First-principles data

Task: estimate the DFT (PBEsol) result for the (010) facet of TaVO5 (space group #11) (7.4 Å thin film).
Answer: ionization energy 6.64 eV

Task: estimate the DFT (PBE) result for IrCo3 (space group #36).
Answer: volume 12.0 Å³/atom

Task: estimate the DFT (PBEsol) result for MgZnBi4O12 (space group #6).
Answer: volume 13.3 Å³/atom

Q: What does DFT (LDA) give for the (010) facet of InSe (space group #58) (11.1 Å thin film) (remark: doubtful: it includes the strain energy of another functional's geometry)?
A: The surface energy is 0.69 J/m2.

Task: estimate the DFT (PBEsol) result for neutral V_Ag in Na3AgIn2 (space group #227) (24 atoms/cell).
Answer: mean outward shift of the defect site's first shell of neighbours -0.037 Å and largest shift of a host atom 0.050 Å

Task: estimate the SCAN result for CoIrGa6 (space group #31).
Answer: volume 16.1 Å³/atom

Q: What does TPSS give for the (010) facet of LaYSc2O6 (space group #8) (6.9 Å thin film)?
A: The electron affinity is 1.54 eV.

Task: estimate the DFT (PBE) result for an atomically thin sheet of SiGeAsP.
Answer: ionization energy 5.57 eV

Q: What does DFT (PBE) give for ZnSnO3 (space group #12) (remark: doubtful)?
A: The hole mass (harmonic mean over directions) is 2.911 m_e.

Task: estimate the PET-OMat-S+D3(BJ) (machine-learned potential) result for the (11-20) surface of MgZnSe2 (space group P3m1) (6.1 Å film).
Answer: surface energy 0.55 J/m2

Task: estimate the DFT (PBE) result for α-GeSe (space group #62) (remark: doubtful: it includes the strain energy of another functional's geometry).
Answer: formation energy -0.23 eV/atom
Measurements on it find a formation enthalpy of -50.3 kJ/mol (298.15 K).

Q: What does PET-OMAD-S (machine-learned potential) give for theta-TaN (space group #187)?
A: The volume is 10.6 Å³/atom.
Experimentally, it has a volume of 10.78 Å³/atom (diffraction).

Task: estimate the PBE0 result for the (11-20) facet of Pb5SSe2Te2 (space group #160) (4.4 Å thin film).
Answer: ionization energy 5.41 eV

Task: estimate the DFT (r2SCAN) result for the (11-20) facet of HfWN2 (space group #187) (4.4 Å thin film).
Answer: work function 4.12 eV

Q: What does DFT (PBE) give for neutral V_N in HfN (space group #139) ((001)-oriented, in-plane biaxial strain of +0.75%, supercell size 32 atoms)?
A: The mean outward shift of the defect site's first shell of neighbours is -0.011 Å and the largest shift of a host atom is 0.033 Å.

Task: estimate the DFT (PBEsol) result for CrB-type CaSi (space group Cmcm).
Answer: lattice constant a 4.474 Å, lattice constant b 10.67 Å and lattice constant c 3.867 Å
In the lab, it shows a = 4.59, b = 10.795, c = 3.91 Å (diffraction, on the paper's own axes).

Q: What does DFT (PBE) give for Co3Ge2S2 (space group R-3m)?
A: The net magnetic moment is 0.08 μB/atom.

Q: What does DFT (r2SCAN) give for Cu3Al4 (space group #12)?
A: The density of states within about 0.4 eV of the Fermi level is 0.331 states/eV per atom.

Q: What does r2SCAN+rVV10 give for the (001) facet of Pd4Se (space group #114) (5.6 Å thin film)?
A: The density of states within about 0.2 eV of the Fermi level is 0.788 states/eV per atom.

Q: What does DFT (PBEsol) give for the (010) facet of TiGeO4 (space group #65) (9.6 Å thin film)?
A: The electron affinity is 6.70 eV.

Q: What does DFT (r2SCAN) give for the (001) surface of CuAl4 (space group C2/m) (11.9 Å film) (remark: doubtful: it includes the strain energy of another functional's geometry)?
A: The surface energy is 1.05 J/m2.

Task: estimate the PET-MAD-S 1.6 (machine-learned potential) result for MoRu (space group #187).
Answer: formation energy 0.08 eV/atom

Task: estimate the rev-vdW-DF2 result for the (100) surface of Li2AgCd (space group F-43m) (9.2 Å film).
Answer: work function 3.95 eV

Q: What does LAK give for neutral P_i in CaCuP (space group #194) (24 atoms/cell)?
A: The density of states within about 0.4 eV of the Fermi level is 0.261 states/eV per atom.

Task: estimate the DFT (LDA) result for an atomically thin sheet of SbVSe4 (space group #10) (1-layer).
Answer: work function 5.49 eV

Q: What does DFT (PBEsol) give for VNbS4 (space group #65)?
A: The volume is 18.2 Å³/atom.

Q: What does PET-OMat-S (machine-learned potential) give for the (110) surface of InAl4 (space group I4/mmm) (4.2 Å film)?
A: The surface energy is 0.71 J/m2.

Q: What does DFT (r2SCAN) give for neutral V_Sb in Y3Au3Sb4 (space group #220) (40 atoms/cell)?
A: The theoretical gap between filled and empty levels is 0.000 eV.

Q: What does DFT (PBE) give for the (010) facet of In2GaP2As (space group #44) (12.3 Å thin film)?
A: The theoretical smallest direct gap is 0.966 eV.

Task: estimate the PET-OMAD-S (machine-learned potential) result for MoW2GeSi5 (space group #8).
Answer: formation energy -0.42 eV/atom

Q: What does DFT (PBE) give for the (10-10) surface of Zr2CN (space group R-3m) (5.7 Å film)?
A: The density of states within about 0.2 eV of the Fermi level is 0.595 states/eV per atom.

Task: estimate the hybrid DFT (HSE06) result for the (11-20) facet of SnGe2SeTe2 (space group #156) (6.4 Å thin film) (remark: doubtful: the cell's symmetry or starting geometry may have kept it from a lower structure).
Answer: theoretical smallest direct gap 1.224 eV